Calculated properties

compound, space group, system, theory, cell volume per atom [Å^3/atom], experimental value
zinc cobalt tantalum oxide Zn2CoTa2O8, C2/c, -, r2SCAN, 11.2, -
lithium thallium fluoride LiTl4F5, I4/m, -, r2SCAN+rVV10, 17.4, -
SrGa2(SeO3)4, P-1, -, r2SCAN, 13.8, -
LiYMo2O8, I-4, -, HSE06, 12.2, LiYMo2O8 (P-1): volume = 13.00 Å³/atom (diffraction)
Ni-Pd-Sn compound NiPd2Sn4, R-3m, -, r2SCAN, 20.2, -
monoclinic GaAlO3, C2/m, -, r2SCAN, 10.0, -
rocksalt-derived Mg2NbN3, C2/m, -, r2SCAN, 10.4, -
half-Heusler NbRuSb, F-43m, -, r2SCAN, 19.5, -
calcium bismuth tantalum oxide CaBiTaO5, Pbca, -, r2SCANh, 14.2, -
Tm-Mg-Au compound TmMg3Au2, P21/c, NSP calculation, r2SCAN, 20.8, -
Nb15MoO40F, C2, -, r2SCAN, 13.9, -
barium bismuth oxide BaBi2O4, C2/m, -, r2SCAN, 21.5, -
Fe-Pt compound Fe4Pt5, I4/mmm, -, r2SCAN, 14.2, -
Cd2P2O7, P-1, -, r2SCAN+rVV10, 11.9, "volume = 12.12 Å³/atom (292 K, diffraction)"
Sc2AsSe, P63/mmc, -, r2SCAN+rVV10, 20.4, -
luzonite-type In3GaAs4, P-43m, -, r2SCAN+rVV10, 26.6, -